Within DFT (PBEsol), the Mn$_{Cu}$ defect in CsCl-type PdCu (1-in-16 replacement) (remark: doubtful) is found to have a density of states within about 0.4 eV of the Fermi level of 0.565 states/eV per atom and a spin polarisation near the Fermi level of 4.57 %.

Within HSE06@PBE, a nanosheet of MoSSe (Pnma) (3 monolayers) is found to have a theoretical band gap of 1.57 eV. In the lab, MoSSe (P3m1) shows an optical gap of 1.68 eV (film, 1 layer, photoluminescence).

Al substituting for Si (site 2 of 4) in Ni3IrSi4 (Pm) (12.5% Al) was studied in DFT (PBEsol), where its density of states within about 0.4 eV of the Fermi level equals 0.288 states/eV per atom.

Within DFT (PBEsol), PtAu4 (R-3m) is found to have a lattice constant a of 2.850 Å and a lattice constant c of 35.26 Å.

ordered Ta$_{0.5}$Nb$_{0.5}$S$_{4}$ (P422) was studied in DFT (PBEsol) (remark: doubtful), where its density of states within about 0.4 eV of the Fermi level equals 0.236 states/eV per atom.

Within DFT (PBEsol), a (10-10) thin film of Ta$_{2}$C (tantalum hemicarbide) (thickness ~8 Å, V replacing the outermost Ta atoms) is found to have a work function of 3.42 eV.

A neutral C vacancy (site 2 of 3) in Hf3Nb2C5 (C2/m) (30-atom cell, from the pure elements) was studied in DFT (PBEsol) (remark: doubtful: it relaxed to a cell whose proportions differ from the given one's by over 8%), where its defect formation energy equals 0.99 eV.

The F$_{O}$ defect in SrCu$_{2}$O$_{2}$ (strontium copper oxide) (I4$_{1}$/amd) (12.5% F-doped) was studied in HSE06 hybrid DFT, where its theoretical gap between filled and empty levels equals 0.861 eV, its net spin moment of the cell equals 0.999 μB and its largest spin moment on one atom equals 0.167 μB.

The Br$_{Se}$ defect (next to 3 Ge) in ordered Sn$_{0.5}$Ge$_{0.5}$Se (Pmn2$_{1}$) (1-in-16 replacement) was studied in rVV10 (remark: doubtful), where its substitution energy equals 0.04 eV.

Within DFT (PBE), a (11-20)-oriented surface of Be$_{2}$CaCS (P3m1) (3.4-Å-thick slab) is found to have an ionization potential of 2.85 eV.

Within PBE0, the As$_{S}$ defect in antifluorite dipotassium sulfide (1-in-8 replacement) is found to have a theoretical gap between filled and empty levels of 1.955 eV, a net spin moment of the cell of 1 μB and a largest spin moment on one atom of 0.336 μB.

Within DFT (PBEsol), the (010) surface of MoGeSi (Cmmm) (8.1 Å film) is found to have a work function of 4.38 eV.

Mo$_{3}$SeS$_{5}$ (Cm) was studied in PBE+D3(BJ), where its density equals 5.528 g/cm³, its mean distance to the nearest neighbour equals 2.412 Å, its lattice constant a equals 5.494 Å, its lattice constant b equals 9.516 Å, its lattice constant c equals 6.325 Å and its β of the conventional cell equals 106.7 °.

Within MS2, Co substituting for Li in LiBaF3 (Pm-3m) (1 in 8) (remark: doubtful: it includes the strain energy of another functional's geometry) is found to have a substitution energy of 4.79 eV.

A (10-11)-oriented surface of IrCo$_{6}$ intermetallic (R-3) (8.3-Å-thick slab) was studied in DFT (PBEsol), where its density of states within about 0.2 eV of the Fermi level equals 1.344 states/eV per atom, its spin polarisation near the Fermi level equals -43.54 % and its largest spin moment on one atom equals 1.951 μB.

BiSbTe$_{3}$ (R3m) was studied in PBE+D3(BJ), where its energy of formation equals -0.17 eV per atom.

Within PET-OMat-S (machine-learned potential), the (100) surface of WCrSi4 (Cmmm) (4.5 Å film) is found to have a surface energy of 1.89 J/m².

The Ga$_{Zn}$ defect in ZnNa$_{2}$GeO$_{4}$ (C2/m) (1-in-4 replacement) was studied in DFT (PBE), where its substitution energy equals 0.29 eV.

Within LAK, the Sb$_{As}$ defect in antifluorite Rh$_{2}$As (12.5% Sb-doped) is found to have a density of states within about 0.4 eV of the Fermi level of 0.372 states/eV per atom.

Within DFT (PBE), a (11-20)-oriented surface of ordered CdS$_{0.5}$Se$_{0.5}$ (P3m1) (4.2-Å-thick slab) (remark: doubtful: it includes the strain energy of another functional's geometry) is found to have a surface energy of 0.22 J/m².

The neutral Ti$_{Nb}$ defect in TiNbRu$_{2}$ intermetallic (Fm-3m) (32-atom simulation cell) was studied in DFT (PBEsol), where its density of states within about 0.4 eV of the Fermi level equals 0.738 states/eV per atom.

The (11-20) surface of wurtzite MgO (P63mc) (16.5 Å film) was studied in HSE06 hybrid DFT, where its electron affinity equals 2.02 eV. Experiment gives MgO (Fm-3m) an electron affinity of 1 eV.

Within DFT (PBEsol), a (11-20)-oriented surface of AgCrS$_{2}$ (silver chromium disulfide) (R3m) (6.9-Å-thick slab) is found to have an electron affinity of 4.72 eV.

Within DFT (PBEsol), Sb substituting for Mg in KMgScN2 (P-4m2) (1 in 8) is found to have a substitution energy of 2.99 eV.